How well do first-principles methods describe SrCo2As2 (I4/mmm)?

Lattice constant a
- calculated, DFT (PBEsol): 3.91 Å
- calculated, DFT (PBE): 3.978 Å
- calculated, DFT (r2SCAN): 3.986 Å
- experiment: 3.947 Å (ThCr2Si2-type body-centred tetragonal, diffraction)
- experiment: 3.935 Å
- experiment: 3.947 Å (ThCr2Si2-type tetragonal, 300 K, powder XRD)
- experiment: 3.955 Å (single crystal, single-crystal XRD)

Debye temperature
- calculated, DFT (r2SCAN): 317 K
- experiment: 251 K (ThCr2Si2-type tetragonal, single crystal, calorimetric, low-temperature heat capacity)
- experiment: 322 K (ThCr2Si2-type uncollapsed tetragonal, calorimetric, low-temperature heat capacity)

Lattice constant c
- calculated, DFT (PBEsol): 11.47 Å
- calculated, DFT (PBE): 11.63 Å
- calculated, DFT (r2SCAN): 11.38 Å
- experiment: 11.773 Å (ThCr2Si2-type body-centred tetragonal, diffraction)
- experiment: 11.83 Å
- experiment: 11.801 Å (295 K, laboratory powder X-ray diffraction)
- experiment: 11.79 Å (tetragonal ThCr2Si2-type, 7 K, high-energy x-ray powder diffraction)